Calculated properties

Task: estimate the DFT (LDA) result for V<sub>Al</sub><sup>0</sup> (6-fold site) in Al<sub>2</sub>GaInO<sub>6</sub> in Cm (30-atom cell).
Answer: theoretical maximum gap around the Fermi energy 2.627 eV and theoretical energy of the lowest unoccupied state relative to the highest occupied state 0.000 eV

Task: estimate the DFT (r2SCAN) result for Nb<sub>Sn</sub> (site 2 of 3) in S<sub>2</sub>Se<sub>4</sub>Sn<sub>3</sub> in P3m1 (1 in 12).
Answer: theoretical maximum gap around the Fermi energy 0.361 eV and theoretical energy of the lowest unoccupied state relative to the highest occupied state 0.000 eV

Task: estimate the DFT (PBE) result for Cd substituting for Li in LiCl in Immm (under +1.5% of biaxial strain in the (110) plane, 1 in 27).
Answer: theoretical maximum gap around the Fermi energy 3.834 eV and theoretical energy of the lowest unoccupied state relative to the highest occupied state 0.292 eV
In the lab, undoped LiCl (NaCl structure, Fm-3m) shows a band gap of 9.5 eV (approximate value).

Task: estimate the RPBE result for a sheet of VF<sub>4</sub> (vanadium tetrafluoride).
Answer: theoretical maximum gap around the Fermi energy 2.116 eV and theoretical energy of the lowest unoccupied state relative to the highest occupied state 0.647 eV

Task: estimate the DFT (r2SCAN) result for Li<sub>i</sub><sup>0</sup> in B1 lead sulfide (32-atom cell).
Answer: theoretical maximum gap around the Fermi energy 0.572 eV and theoretical energy of the lowest unoccupied state relative to the highest occupied state 0.000 eV
As measured, undoped PbS (Fm-3m) has a band gap of 0.41 eV (powder, diffuse reflectance).

Q: What does rSCAN give for a neutral B vacancy (site 3 of 3) in Al2B3N5 in R3m (40-atom cell)?
A: The theoretical maximum gap around the Fermi energy is 0.913 eV and the theoretical energy of the lowest unoccupied state relative to the highest occupied state is 0.445 eV.

Task: estimate the LAK result for Nb<sub>Zr</sub> (site 2 of 2) in HfO<sub>8</sub>Zr<sub>3</sub> in Amm2 (1 in 6).
Answer: theoretical maximum gap around the Fermi energy 3.215 eV and theoretical energy of the lowest unoccupied state relative to the highest occupied state 0.538 eV

Q: What does PBE+D4 give for Al<sub>Si</sub> (site 6 of 7) in 21R-silicon carbide in R3m (4.76% Al)?
A: The theoretical maximum gap around the Fermi energy is 1.772 eV and the theoretical energy of the lowest unoccupied state relative to the highest occupied state is 0.000 eV.
Experimentally, undoped SiC (21R, R3m) has a band gap of 2.86 eV (exciton energy gap, at 4.2 or 6 K).

Q: What does hybrid DFT (HSE06) give for Si substituting for N in LiH2N in Fddd (25% Si) (remark: doubtful)?
A: The theoretical maximum gap around the Fermi energy is 1.560 eV.

Q: What does PBEsol0 give for V<sub>O</sub><sup>0</sup> (site 4 of 6) in O<sub>4</sub>SiSn in P2 (36-atom cell)?
A: The theoretical maximum gap around the Fermi energy is 4.472 eV and the theoretical energy of the lowest unoccupied state relative to the highest occupied state is 4.472 eV.

Task: estimate the HSE06@PBE result for Pb<sub>2</sub>STe in R-3m (under -1.5% of biaxial strain in the (0001) plane ({111} on the underlying cubic axes)).
Answer: theoretical maximum gap around the Fermi energy 0.711 eV and theoretical energy of the lowest unoccupied state relative to the highest occupied state 0.711 eV

Q: What does DFT (PBE) give for Li<sub>Na</sub><sup>0</sup> in LiNaO<sub>4</sub>Y<sub>2</sub> in P2<sub>1</sub> (32-atom cell)?
A: The theoretical maximum gap around the Fermi energy is 4.386 eV and the theoretical energy of the lowest unoccupied state relative to the highest occupied state is 4.386 eV.